Calculated properties

NiIn2 (space group I4/mcm) by DFT-r2SCAN => V/N 19 Å3/atom
3R-tungsten disulphide, -0.8% [1-100] uniaxial strain by optB88-vdW => V/N 18 Å3/atom; vs expt.: unstrained WS2 (R3m): volume 17.74 Å³/atom (diffraction)